Calculated properties

Q: What does DFT (r2SCAN) give for cubic Ra2TlTaO6 [Fm-3m, cubic]?
A: The lattice constant a is 8.517 Å, the density is 10.04 g/cm³ and the mean distance to the nearest neighbour is 2.224 Å.

Task: estimate the r2SCAN+D3(BJ) result for triclinic CuSeO3 [P-1, triclinic] (P = 6 GPa) (remark: not the ground state).
Answer: lattice constant a 3.509 Å, lattice constant b 5.348 Å, lattice constant c 6.596 Å, density 5.410 g/cm³, mean distance to the nearest neighbour 1.754 Å and shortest distance from O to its first shell of neighbours 1.670 Å

Task: estimate the DFT (r2SCAN) result for La2InGa3Al4 [Amm2] (+0.8% uniaxial strain along [001]).
Answer: lattice constant a 6.165 Å, lattice constant b 6.146 Å, lattice constant c 11.27 Å, density 5.522 g/cm³, mean distance to the nearest neighbour 2.745 Å and shortest distance from In to its first shell of neighbours 2.687 Å

Q: What does HSE06+D3 give for trigonal Hf2SnS6 [P-3m1, trigonal]?
A: The lattice constant a is 3.626 Å, the lattice constant c is 18.13 Å, the density is 5.373 g/cm³, the mean distance to the nearest neighbour is 2.540 Å, the shortest distance from S to its first shell of neighbours is 2.534 Å and the longest distance from S to its first shell of neighbours is 2.551 Å.

Task: estimate the hybrid DFT (HSE06) result for monoclinic Al4N3P [Pm, monoclinic].
Answer: lattice constant a 5.286 Å, lattice constant b 3.274 Å, lattice constant c 5.749 Å, density 3.020 g/cm³, mean distance to the nearest neighbour 1.943 Å and β of the conventional cell 90.56 °

Task: estimate the DFT (PBEsol) result for trigonal CaZn2As2 [P-3m1, trigonal] (ε_biax = -3% in the (0001) plane).
Answer: lattice constant a 4.001 Å, lattice constant c 7.036 Å, density 5.459 g/cm³, mean distance to the nearest neighbour 2.549 Å, shortest distance from Zn to its first shell of neighbours 2.452 Å and longest distance from Zn to its first shell of neighbours 2.594 Å
In the lab, unstrained CaZn2As2 (CaAl2Si2 type, P-3m1) shows a density of 5.06 g/cm³ (X-ray density, X-ray diffraction). In the lab, unstrained CaZn2As2 (P-3m1) shows a = 4.162, c = 7.01 Å (diffraction).

Task: estimate the DFT (r2SCAN) result for orthorhombic Mg2ZnCdPt2O8 [Imm2, orthorhombic] (uniaxial [010] strain of -1%).
Answer: lattice constant a 6.022 Å, lattice constant b 6.165 Å, lattice constant c 8.719 Å, density 7.638 g/cm³, mean distance to the nearest neighbour 2.008 Å and shortest distance from Mg to its first shell of neighbours 2.024 Å

Q: What does DFT (r2SCAN) give for tetragonal MnCuZn6 [P4/mmm, tetragonal] (ε_biax = +2% in the (001) plane)?
A: The lattice constant a is 4.040 Å, the lattice constant c is 6.711 Å, the density is 7.743 g/cm³, the mean distance to the nearest neighbour is 2.610 Å, the shortest distance from Zn to its first shell of neighbours is 2.593 Å and the longest distance from Zn to its first shell of neighbours is 2.857 Å.

Q: What does DFT (r2SCAN) give for AlBP2 [P3m1] (at 2.5 GPa)?
A: The lattice constant a is 3.479 Å, the lattice constant c is 5.956 Å, the density is 2.652 g/cm³, the mean distance to the nearest neighbour is 2.075 Å, the shortest distance from Al to its first shell of neighbours is 2.247 Å and the longest distance from Al to its first shell of neighbours is 2.356 Å.

Q: What does DFT (PBEsol) give for monoclinic HgAlSeBr [Cm, monoclinic]?
A: The lattice constant a is 6.512 Å, the lattice constant b is 3.760 Å, the lattice constant c is 10.18 Å, the density is 5.243 g/cm³, the mean distance to the nearest neighbour is 2.615 Å and the β of the conventional cell is 100.8 °.

Task: estimate the DFT (r2SCAN) result for moncheite (PtTe2).
Answer: lattice constant a 4.046 Å, density 9.559 g/cm³, mean distance to the nearest neighbour 2.706 Å, shortest distance from Pt to its first shell of neighbours 2.706 Å and longest distance from Pt to its first shell of neighbours 2.706 Å
In the lab, it shows a = 4.01, c = 5.2 Å (CdI2 type (C6)) and a density of 9.8 g/cm³ (CdI2 type, single crystal, slightly Pt-deficient, trace S, hydrostatic weighing).

Q: What does DFT (r2SCAN) give for tetragonal ScZr2MgN [P4/mmm, tetragonal] (ε_biax = +1.6% in the (001) plane)?
A: The lattice constant a is 4.594 Å, the lattice constant c is 4.438 Å, the density is 4.711 g/cm³, the mean distance to the nearest neighbour is 2.445 Å, the shortest distance from Mg to its first shell of neighbours is 3.194 Å and the longest distance from Mg to its first shell of neighbours is 3.248 Å.

Q: What does DFT (r2SCAN) give for CuAuSn [I4/mmm] (+0.5% biaxial strain in the (001) plane)?
A: The lattice constant a is 4.140 Å, the lattice constant c is 12.72 Å, the density is 11.55 g/cm³, the mean distance to the nearest neighbour is 2.684 Å, the shortest distance from Cu to its first shell of neighbours is 2.654 Å and the longest distance from Cu to its first shell of neighbours is 2.928 Å.

Task: estimate the DFT (PBEsol) result for orthorhombic YSeF [Pnma, orthorhombic].
Answer: lattice constant a 11.39 Å, lattice constant b 4.052 Å, lattice constant c 5.560 Å, density 4.836 g/cm³ and mean distance to the nearest neighbour 2.439 Å
When it is measured, a = 9.912, b = 4.08, c = 6.314 Å (diffraction, on the paper's own axes).

Task: estimate the hybrid DFT (HSE06) result for tetragonal Be2SnGeAs4 [I-4, tetragonal].
Answer: lattice constant a 5.500 Å, lattice constant c 11.06 Å, density 5.052 g/cm³, mean distance to the nearest neighbour 2.324 Å, shortest distance from Sn to its first shell of neighbours 2.589 Å and longest distance from Sn to its first shell of neighbours 2.589 Å

Task: estimate the DFT (r2SCAN) result for cubic LiTcF6 [Fm-3m, cubic].
Answer: lattice constant a 7.717 Å, density 3.162 g/cm³ and mean distance to the nearest neighbour 1.886 Å

Task: estimate the DFT (r2SCAN) result for orthorhombic HfPd5 [Cmmm, orthorhombic].
Answer: lattice constant a 3.998 Å, lattice constant b 11.71 Å, lattice constant c 3.989 Å, density 12.64 g/cm³ and mean distance to the nearest neighbour 2.773 Å

Q: What does DFT (r2SCAN) give for trigonal WTiSi3C5 [P3m1, trigonal]?
A: The lattice constant a is 3.129 Å, the lattice constant c is 13.46 Å and the density is 5.469 g/cm³.

Q: What does DFT (r2SCAN) give for scheelite-type ZrGeO4 (ε_biax = +4.5% in the (001) plane)?
A: The lattice constant a is 5.092 Å, the lattice constant c is 10.21 Å, the density is 5.718 g/cm³, the mean distance to the nearest neighbour is 1.874 Å, the shortest distance from Ge to its first shell of neighbours is 1.801 Å and the longest distance from Ge to its first shell of neighbours is 1.801 Å.
Measurements on unstrained ZrGeO4 (scheelite type, I41/a) find a = 4.87, c = 10.57 Å.

Task: estimate the DFT (PBEsol) result for monoclinic Na2ZnSnSTe3 [Cm, monoclinic].
Answer: lattice constant a 8.285 Å, lattice constant b 8.662 Å, lattice constant c 8.218 Å, density 4.158 g/cm³, mean distance to the nearest neighbour 2.567 Å and β of the conventional cell 119.1 °

Task: estimate the DFT (r2SCAN) result for cubic BaZn [Pm-3m, cubic].
Answer: lattice constant a 4.080 Å, density 4.955 g/cm³, mean distance to the nearest neighbour 3.534 Å and shortest distance from Zn to another atom 3.534 Å
In experiments on BaZn (Pm-3m), a = 4.09 Å (CsCl type).

Task: estimate the DFT (r2SCAN) result for monoclinic Sr2YAgSe4 [P2/m, monoclinic] (P = 8 GPa).
Answer: lattice constant a 7.065 Å, lattice constant b 4.126 Å, lattice constant c 7.110 Å, density 5.865 g/cm³, mean distance to the nearest neighbour 2.849 Å and shortest distance from Y to its first shell of neighbours 2.803 Å

Task: estimate the DFT (r2SCAN) result for alpha-YC2.
Answer: lattice constant a 3.676 Å, lattice constant c 6.184 Å, density 4.487 g/cm³, mean distance to the nearest neighbour 1.677 Å, shortest distance from Y to its first shell of neighbours 2.445 Å and longest distance from Y to its first shell of neighbours 2.679 Å
Experimentally, it has a = 3.664, c = 6.169 Å (CaC2 type, 297 K, neutron diffraction) and a density of 4.528 g/cm³ (CaC2 type).

Q: What does hybrid DFT (HSE06) give for monoclinic Rb2CsKAg4Te4 [C2/m, monoclinic]?
A: The lattice constant a is 22.66 Å, the lattice constant b is 4.827 Å, the lattice constant c is 8.374 Å, the density is 5.006 g/cm³, the mean distance to the nearest neighbour is 3.122 Å and the β of the conventional cell is 111.5 °.

Q: What does DFT (r2SCAN) give for orthorhombic SnPbGe2 [Pmc21, orthorhombic] (ε_biax = +1.6% in the (001) plane)?
A: The lattice constant a is 4.462 Å, the lattice constant b is 7.741 Å, the lattice constant c is 7.191 Å, the density is 6.299 g/cm³, the mean distance to the nearest neighbour is 2.702 Å and the shortest distance from Sn to its first shell of neighbours is 2.679 Å.

Q: What does DFT (r2SCAN) give for cubic NiAg7 [Fm-3m, cubic]?
A: The lattice constant a is 8.066 Å, the density is 10.30 g/cm³ and the mean distance to the nearest neighbour is 2.852 Å.

Task: estimate the r2SCAN+D3(BJ) result for rhombohedral CO2 [R-3c, rhombohedral] (P = 2 GPa).
Answer: lattice constant a 9.359 Å, lattice constant c 11.56 Å, density 2.000 g/cm³, mean distance to the nearest neighbour 1.159 Å, shortest distance from O to its first shell of neighbours 1.159 Å and longest distance from O to its first shell of neighbours 1.159 Å
Experiment gives CO2 (solid, Pa-3) at ambient pressure a density of 1564 kg/m³ (194.75 K, solid at sublimation point).

Q: What does DFT (r2SCAN) give for tetragonal InGaAl2Sb4 [I-4, tetragonal]?
A: The lattice constant a is 6.257 Å, the lattice constant c is 12.52 Å, the density is 4.917 g/cm³ and the mean distance to the nearest neighbour is 2.690 Å.

Task: estimate the DFT (r2SCAN) result for monoclinic MgCd2O3 [Cc, monoclinic].
Answer: lattice constant a 5.967 Å, lattice constant b 10.46 Å, lattice constant c 5.923 Å, density 5.629 g/cm³, mean distance to the nearest neighbour 2.043 Å and β of the conventional cell 108.5 °

Q: What does DFT (r2SCAN) give for rhombohedral CdHgSeTe [R3m, rhombohedral] (ε_biax = +3% in the (0001) plane)?
A: The lattice constant a is 4.640 Å, the lattice constant c is 42.95 Å, the density is 6.465 g/cm³, the mean distance to the nearest neighbour is 2.757 Å, the shortest distance from Cd to its first shell of neighbours is 2.761 Å and the longest distance from Cd to its first shell of neighbours is 2.852 Å.

Task: estimate the DFT (r2SCAN) result for rhombohedral Zn3Al2S5Se [R3, rhombohedral].
Answer: lattice constant a 6.637 Å, lattice constant c 18.38 Å, density 3.477 g/cm³, mean distance to the nearest neighbour 2.298 Å, shortest distance from S to its first shell of neighbours 2.263 Å and longest distance from S to its first shell of neighbours 2.395 Å

Task: estimate the DFT (r2SCAN) result for orthorhombic MoNi5 [Cmmm, orthorhombic] (P = 2 GPa).
Answer: lattice constant a 3.556 Å, lattice constant b 10.51 Å, lattice constant c 3.567 Å, density 9.700 g/cm³, mean distance to the nearest neighbour 2.476 Å and shortest distance from Mo to its first shell of neighbours 2.477 Å